First-principles data

| compound | symmetry | functional | remark | result | expt. |
|---|---|---|---|---|---|
| tetragonal Cs$_{4}$HgCdSn$_{2}$ | P4$_{2}$/m, tetragonal | HSE06 | - | calculated least direct gap 0.99 eV | - |
| NaHoF4 | I4/mcm | r2SCAN0 | 4f levels left out | calculated least direct gap 10.56 eV | - |
| orthorhombic La$_{2}$O$_{2}$(CO$_{3}$) | Cmcm, orthorhombic | HSE06 | - | calculated least direct gap 5.46 eV | - |
| tetragonal CuAl$_{4}$Sb$_{3}$Te$_{2}$ | I-4m2, tetragonal | HSE06 | - | calculated least direct gap 1.57 eV; calculated band gap with spin-orbit coupling 1.37 eV | - |
| rhombohedral K$_{2}$RuOsO$_{6}$ | R3, rhombohedral | HSE06 | - | calculated least direct gap 1.32 eV | - |
| Lu4TiSn3O14 | R-3m | HSE06 | - | calculated least direct gap 4.60 eV | - |
| rhombohedral Pb$_{2}$SeS | R-3m, rhombohedral | HSE06 | - | calculated least direct gap 0.76 eV | PbS0.5Se0.5 (alloy, Fm-3m): band gap 0.33 eV (300 K) |
| rhombohedral MnTi$_{4}$(PO$_{4}$)$_{6}$ | R-3, rhombohedral | HSE06 | - | calculated least direct gap 4.11 eV | - |
| Gd3ScO6 | P21/c | HSE06 | - | calculated least direct gap 6.16 eV; calculated band gap with spin-orbit coupling 6.11 eV | - |
| orthorhombic BiTaO$_{4}$ | Pnna, orthorhombic | HSE06 | - | calculated least direct gap 4.57 eV; calculated band gap with spin-orbit coupling 4.26 eV; density 9.05 g/cm³; energy above competing phases -34 meV/atom | BiTaO4 (P-1): band gap 2.77 eV (powder, UV-visible diffuse reflectance); BiTaO4 (phase not stated): band gap 2.7 eV, density 9.149 g/cm³ (from XRD lattice parameters) |
| rhombohedral Al$_{6}$MoO$_{12}$ | R-3, rhombohedral | HSE06 | - | calculated least direct gap 3.70 eV; calculated band gap with spin-orbit coupling 3.42 eV; density 4.46 g/cm³; energy above competing phases 79 meV/atom | - |
| trigonal Tl$_{2}$SrTe$_{2}$ | P-3m1, trigonal | HSE06 | - | calculated least direct gap 1.90 eV; calculated band gap with spin-orbit coupling 1.18 eV | - |